Calculated properties

CaCdSi₂O₆ [C2/c, No. 15] | DFT-LDA | minimum optical phonon frequency ω_min at the Γ point (imaginary modes negative) 74.42 cm-1 | relative permittivity εr (electronic contribution, averaged over directions) 3.290 | orientationally averaged refractive index in the long-wavelength limit 1.814
ordered Ga₀.₅Al₀.₅P [P3m1, No. 156] | GLLB-SC (remark: doubtful) | electron effective mass m* 0.37 mₑ
tellurium(I) iodide (TeI), 2D slab, in-plane εxx = εyy = +0.75% | PBE+D3 | electron effective mass m* 0.22 mₑ
GaNbO₂Se₂ [Cmmm, No. 65] | DFT (PBEsol) | atomic volume 16.2 Å³/atom
CdSn₅S₆ [Pm, No. 6], +0.75% isotropic strain within the (010) plane | HSEsol | calculated bandgap energy 0.94 eV
ScTaO4 [P-4m2] | MACE-MPA-0 (machine-learned potential) | enthalpy of formation -3.21 eV/atom
TiVGeSi₃ [C2, No. 5], ε_[100] = -3.6%, uniaxial | DFT (PBE) | atomic volume 13.6 Å³/atom
BaNbPO₂ [P4/mmm, No. 123] | MACE-MPA-0 (machine-learned potential) | bulk modulus B0 112 GPa
MgY₄ScIr₂ [R3̄m, No. 166] | DFT (PBE) | density 7.372 g/cm3 | average distance from each atom to its closest neighbor 3.040 Å | lattice parameter a 5.006 Å | c 25.20 Å | average distance from the Ir site to its 14 nearest neighbors 3.304 Å
MgZn5Se6 [P3m1] | SevenNet-0 (machine-learned potential) | polycrystalline shear modulus in the Voigt-Reuss-Hill approximation 21.30 GPa | polycrystalline Young's modulus (Hill) 56.54 GPa | C11 83.63 GPa | C12 43.57 GPa | C13 34.29 GPa | C33 100.0 GPa
Hf₅CN₄ [R3̄m, No. 166], ε_[0001] = -2%, uniaxial | DFT (PBEsol) | mean transverse normal strain 0.561 %
gallium monophosphide (GaP) [R3̄m, No. 166] | DFT (PBEsol) | atomic volume 20.2 Å³/atom [experiment: GaP (F-43m): volume 20.24 Å³/atom (diffraction)]